First-principles data

According to DFT-r2SCAN, a Si-for-Ga substitution (site 2 of 4) in In$_2$Ga$_4$P$_5$As (P3m1) (1 in 16) (remark: doubtful) has a calculated widest band gap in the vicinity of the Fermi level of 0.745 eV.

According to DFT-PBEsol, Ir at a substitutional site in Si (1 in 54) (remark: doubtful) has an energy of substitution of 0.29 eV.

According to r²SCAN+rVV10, Se substituting for Br in Cs2SCl4Br2 (I4/mmm) (1 in 8) has a calculated widest band gap in the vicinity of the Fermi level of 1.463 eV.

According to DFT-PBEsol, Nb at a substitutional site in alpha-Sn (1 in 32) has an energy of substitution of 3.42 eV.

At the BEEF-vdW level, the (100) Hf$_4$CN surface (I4$_1$md) (11.3 Å film) shows a workfunction of 3.70 eV.

According to DFT-HSE06, a neutral H interstitial in SrBPO5 (P3121) (24-atom cell) has a largest displacement magnitude among host-lattice atoms of 0.421 Å.

At the SOGGA level, the (110) AlSb surface (P4$_2$/mnm) (13.3 Å film) (remark: doubtful: it includes the strain energy of another functional's geometry) shows a surface energy per unit area of 0.67 J m-2.

According to optB88-vdW, a neutral Rh-on-Pd antisite defect in Y$_4$Rh$_3$Pd (P4/mmm) (32-atom cell, from the pure elements) (remark: doubtful: it includes the strain energy of another functional's geometry) has a defect formation energy of 0.09 eV.

According to PBEsol+D3, ordered Na$_{0.5}$Li$_{0.5}$HS (C2) has a calculated widest band gap in the vicinity of the Fermi level of 3.215 eV and a calculated gap between the highest occupied and lowest unoccupied levels of 3.215 eV.

At the DFT-r2SCAN level, a neutral Sb-on-In antisite defect in ordered In$_{0.25}$Ga$_{0.75}$Sb (Pm) (32-atom cell) shows a mean outward displacement of first-shell atoms from the defect site of 0.128 Å and a largest displacement magnitude among host-lattice atoms of 0.176 Å.

According to DFT-PBEsol, C$_{16}$N$_8$H$_{48}$BrCl$_3$ (P1) has an electron effective mass m* of 1.12 m0.

At the DFT-HSE06 level, Y$_3$AlSe$_2$ (Immm) (remark: doubtful: it includes the strain energy of another functional's geometry) shows a ΔE$_f$ of -1.49 eV atom⁻¹.

At the PET-OMAD-S+D3(BJ) (machine-learned potential) level, the (0001) surface of Cs3Bi2Cl9 (P321) (9.4 Å film) (remark: doubtful) shows a surface energy per unit area of 0.17 J m-2.

At the DFT-PBEsol level, TaFeCoGa (F$\bar{4}$3m) shows a density of electronic states g(E) within roughly 0.4 eV on either side of the Fermi level of 0.602 states/eV per atom, a spin polarisation near the Fermi level of 50.27 %, a max. atomic spin moment m$_s$ of 0.578 Bohr magnetons, a magnetocrystalline anisotropy energy (positive for an easy axis) of 0.000 meV/atom, a magneto-crystalline anisotropy energy (MAE) per volume (positive values favour an easy axis) of 0.000 MJ/m³ and an orbital magnetic moment of the most magnetic element of 0.000 Bohr magnetons.

According to r²SCAN0, Sr$_4$SbBr$_5$ (C2/m) has a calculated widest band gap in the vicinity of the Fermi level of 2.994 eV and a calculated gap between the highest occupied and lowest unoccupied levels of 2.994 eV.

At the SG4 level, a P-for-Se substitution (site 1 of 4) in 4Ha-TaSe$_2$ (1 in 24) shows a density of electronic states g(E) within roughly 0.4 eV on either side of the Fermi level of 0.662 states/eV per atom.

According to optB86b-vdW, the (101) LaRhNiSnAs surface (P4/nmm) (11.9 Å film) has a density of electronic states g(E) within roughly 0.2 eV on either side of the Fermi level of 0.676 states/eV per atom.

According to DFT-r2SCAN, an Ir-for-Pb substitution in galena (PbS) (Fm$\bar{3}$m) (12.5% Ir) has a calculated gap between the highest occupied and lowest unoccupied levels of 0.000 eV.

According to r²SCAN+D3(BJ), a freestanding sheet of Bi$_2$S$_2$Te (R3m) (2 layers) has a cleavage energy E$_{cl}$ of 0.38 J m-2.

According to DFT-r2SCAN, the (001) VO surface (P4/nmm) (13.4 Å film) (remark: doubtful) has a density of electronic states g(E) within roughly 0.2 eV on either side of the Fermi level of 0.377 states/eV per atom, a spin polarisation near the Fermi level of 22.37 % and a max. atomic spin moment m$_s$ of 1.911 Bohr magnetons.

At the DFT-PBEsol level, a Ge-for-Ga substitution in LaY$_2$Ga$_6$ (P$\bar{3}$1m) (1 in 18) shows an energy of substitution of -0.24 eV.

Experiment gives GaS (P63/mmc) an ionisation energy of 6.5 eV (ultraviolet photoemission in ultrahigh vacuum). According to HSE06+D3(BJ), a freestanding sheet of GaS (C2/m) (3 layers) has an ionization potential of 6.25 eV.

At the optB88-vdW level, a neutral Sc interstitial in ScAsTe (P4/nmm) (24-atom cell) shows a density of electronic states g(E) within roughly 0.4 eV on either side of the Fermi level of 0.185 states/eV per atom.

According to r²SCAN+rVV10, antiperovskite Sc$_3$InN (Pm$\bar{3}$m) has a density of electronic states g(E) within roughly 0.4 eV on either side of the Fermi level of 0.461 states/eV per atom.

According to DFT-PBEsol, a Sn-for-In substitution (site 1 of 4) in In$_4$GaAlSb$_6$ (C2) (8.33% Sn) has a density of electronic states g(E) within roughly 0.4 eV on either side of the Fermi level of 0.408 states/eV per atom.

According to DFT-r2SCAN, a (110) film of TiRhAs (about 8 Å thick (on the ordered crystal's own axes), with Sb for the outermost As) has a workfunction of 4.24 eV.

At the DFT (LDA) level, ordered Mg$_{0.2}$Zn$_{0.8}$S$_{0.6}$Te$_{0.4}$ (R3m) (remark: doubtful: it includes the strain energy of another functional's geometry) shows a ΔE$_f$ of -0.59 eV atom⁻¹.

According to PET-OMat-S+D3(BJ) (machine-learned potential), Hf$_4$IrRh$_3$As$_4$ (P$\bar{4}$3m) has a shear modulus (VRH average) of 59.72 GPa, a VRH Young's modulus of 160.0 GPa, a maximum zone-centre phonon frequency ω$_{max}$ of the modelled cell of 224.7 cm^-1, a ΔH$_{mix}$ relative to HfRhAs (F$\bar{4}$3m) and HfIrAs (F$\bar{4}$3m) of -0.359 meV/atom, a Poisson's ratio ν$_H$ in the Hill approximation of 0.339 and a longitudinal sound velocity v$_l$ (polycrystalline) of 4.627 km/s.

At the DFT-r2SCAN level, the neutral S vacancy (site 2 of 4) in LiMoS$_2$ (P$\bar{1}$) (32-atom cell) shows a calculated widest band gap in the vicinity of the Fermi level of 0.612 eV and a calculated gap between the highest occupied and lowest unoccupied levels of 0.612 eV.

According to sX-LDA, the (10$\bar{1}$0) K$_2$Mg$_2$Si$_2$O$_7$ surface (P$\bar{3}$1m) (8.8 Å film) has a calculated min. direct gap of 4.725 eV.

At the DFT-HSE06 level, a Ni-for-Cu substitution in NiAs-type SnCu (1 in 16) shows a density of electronic states g(E) within roughly 0.4 eV on either side of the Fermi level of 0.249 states/eV per atom.

At the MACE-MPA-0 (machine-learned potential) level, a P-for-As substitution (site 1 of 2) in Sc$_8$GeAs$_5$ (I$\bar{4}$) (1 in 10) shows an energy of substitution of -0.22 eV.